## Bi<sub>2</sub>SbTe<sub>3</sub> in #164
rev-vdW-DF2 results
remark: doubtful
density of states within about 0.2 eV of the Fermi level: 0.688 states/eV per atom

## TaNbC2 in R-3m
PBEsol results
density of states within about 0.2 eV of the Fermi level: 0.336 states/eV per atom
mean Fermi velocity: 7.686 10⁵ m/s

## TcW<sub>3</sub> in #223
r²SCAN results
density of states within about 0.2 eV of the Fermi level: 0.874 states/eV per atom

## rock-salt LaSe in #225
r²SCAN results
density of states within about 0.2 eV of the Fermi level: 0.589 states/eV per atom
mean Fermi velocity: 7.050 10⁵ m/s

## SnInAg<sub>6</sub> in #25, +1.5% biaxial strain in the (100) plane, other dimensions held
r²SCAN results
density of states within about 0.2 eV of the Fermi level: 0.295 states/eV per atom

## AlCuAsI, freestanding sheet, +1.2% biaxial strain in its plane
PBE+D3(BJ) results
density of states within about 0.2 eV of the Fermi level: 0.682 states/eV per atom
energy relative to the unstrained cell: 2.497 meV/atom
mean in-plane stress, positive in tension: 0.865 N/m

## AuTe2I in Pmma, +3% biaxial strain in the (010) plane, other dimensions held
r²SCAN results
remark: doubtful
density of states within about 0.2 eV of the Fermi level: 0.147 states/eV per atom

## TaNb<sub>2</sub>TiC<sub>4</sub> in #10, +2.4% biaxial strain in the (100) plane
PBE results
density of states within about 0.2 eV of the Fermi level: 0.355 states/eV per atom
energy relative to the unstrained cell: 21.41 meV/atom
mean in-plane stress, positive in tension: 13.05 GPa

## NbZrCN in #123
WC results
density of states within about 0.2 eV of the Fermi level: 0.359 states/eV per atom
mean Fermi velocity: 7.856 10⁵ m/s

## SnMnCu<sub>2</sub>Se<sub>4</sub> in #121, on the lattice of Cu2MnSnS4
PBE results
density of states within about 0.2 eV of the Fermi level: 0.219 states/eV per atom
spin polarisation near the Fermi level: 12.35 %
largest spin moment on one atom: 3.810 μB

## CsCl-type CoFe
PW91 results
density of states within about 0.2 eV of the Fermi level: 0.718 states/eV per atom
mean Fermi velocity: 3.869 10⁵ m/s
spin polarisation near the Fermi level: -55.90 %
largest spin moment on one atom: 2.775 μB
measured: ordered moment = 2.8 μB (for Fe, ordered alloy, approximate, neutron diffraction and magnetization)

## Fe<sub>3</sub>Si in #223
PW91 results
density of states within about 0.2 eV of the Fermi level: 0.816 states/eV per atom
spin polarisation near the Fermi level: 0.70 %
largest spin moment on one atom: 2.042 μB
measured: Fe3Si (Fm-3m): ordered moment = 1.2 μB (for Fe)

## TaMoS4 in P-6m2, +3.6% biaxial strain in the (0001) plane, other dimensions held
PBE+D3(BJ) results
density of states within about 0.2 eV of the Fermi level: 0.414 states/eV per atom
energy relative to the unstrained cell: 35.66 meV/atom
mean in-plane stress, positive in tension: 8.495 GPa

## Pt<sub>2</sub>WS<sub>6</sub>, freestanding sheet
PBE results
density of states within about 0.2 eV of the Fermi level: 0.624 states/eV per atom

## Sn<sub>2</sub>GaCuO<sub>6</sub> in #146
PBE+U results
remark: doubtful
density of states within about 0.2 eV of the Fermi level: 0.068 states/eV per atom

## NbTa5IrPt in Pmm2, +2% biaxial strain in the (100) plane, other dimensions held
LAK results
density of states within about 0.2 eV of the Fermi level: 0.713 states/eV per atom